Simulation summary

According to DFT-PBE, Ag2AlGaSe4 [Aem2] has an enthalpy of formation of -0.49 eV atom⁻¹. According to PET-OMat-S (machine-learned potential), Co2Cu2InTl [P-6m2, #187] has an enthalpy of formation of 0.34 eV atom⁻¹. According to DFT-PBEsol, AlGaN2 [P4/mmm, #123] (remark: without LO-TO splitting) has an ω_max(Γ) of 642 cm^-1. In the lab, InSb (zinc blende, F-43m) at ambient pressure shows a highest zone-centre phonon of 180 cm⁻¹ (Raman spectroscopy). At the PET-OMat-S+D3(BJ) (machine-learned potential) level, zinc-blende indium antimonide (at 2 GPa) (remark: without LO-TO splitting) shows an ω_max(Γ) of 182 cm^-1.